Computed values

Within DFT-HSE06, Sr<sub>2</sub>TaNO<sub>3</sub> in Immm ((001)-plane biaxial strain: +3%, cell clamped out of plane) is found to have a computed direct band gap of 1.825 eV and an average in-plane normal stress (+ tensile, − compressive) of 9.407 GPa. Within GW (G0W0 from r2SCAN), SnHg<sub>3</sub>S<sub>4</sub> in P-43m (biaxially strained by +1% in the (001) plane) is found to have a computed direct band gap of 1.596 eV. Within PBE0@PBE, ordered Mg<sub>0.5</sub>Cd<sub>0.5</sub>Se in P3m1 (in the MgZnSe<sub>2</sub> lattice) is found to have a computed direct band gap of 3.280 eV. Within evGW@r2SCAN, B-Ta2O5 in C2/c (+2% biaxial strain in the (100) plane, other dimensions held) is found to have a computed direct band gap of 5.418 eV. When unstrained Ta2O5 (Amm2) is measured, the band gap is 4.0 eV (powder, diffuse reflectance). Within RS-DDH, Ga2Te5 in I4/m is found to have a computed direct band gap of 1.521 eV. Experimentally, Ga2Te5 (I4/m) has a smallest direct gap of 1.36 eV (film, optical absorption corrected for scattering). In<sub>2</sub>Ga<sub>2</sub>P<sub>3</sub>As in Pm (biaxially strained by +1.5% in the (001) plane) was studied in GW (G0W0 from PBE), where its computed direct band gap equals 0.746 eV. NbS2H in R3m was studied in DFT-PBEsol, where its computed direct band gap equals 1.896 eV. Y2TaNbO8 in P-1 was studied in DFT-HSE06, where its computed direct band gap equals 5.397 eV. MgH<sub>2</sub> in Pnma was studied in TPSSh, where its computed direct band gap equals 4.450 eV. Within GW (G0W0 from r2SCAN), Li<sub>8</sub>SnSiO<sub>8</sub> in Amm2 is found to have a computed direct band gap of 6.422 eV. Within DFT-PBEsol, SrCaTi<sub>4</sub>O<sub>10</sub> in P1 (in the SrCaGe<sub>4</sub>O<sub>10</sub> lattice) is found to have a computed direct band gap of 2.942 eV. Within HLE17, RbGaP in C2/m is found to have a computed direct band gap of 1.314 eV. RbInI<sub>4</sub>O<sub>12</sub> in C2 ((001)-plane biaxial strain: +1%, cell clamped out of plane) was studied in M06-HF, where its computed direct band gap equals 11.08 eV. C<sub>6</sub>H<sub>2</sub>Cl<sub>2</sub>O<sub>4</sub> in P2<sub>1</sub>/c ((001)-plane biaxial strain: +2%, cell clamped out of plane) was studied in HSE06+D3, where its computed direct band gap equals 2.130 eV, its strain energy equals 0.437 meV per atom and its average in-plane normal stress (+ tensile, − compressive) equals 0.618 GPa. Within DFT (LDA), Na<sub>5</sub>H<sub>4</sub>F in R-3m (biaxially strained by -1% in the (0001) plane) is found to have a computed direct band gap of 4.043 eV. C<sub>7</sub>H<sub>8</sub>S in P2<sub>1</sub> (under 4 GPa pressure) was studied in rMS-RPBEl, where its computed direct band gap equals 3.761 eV.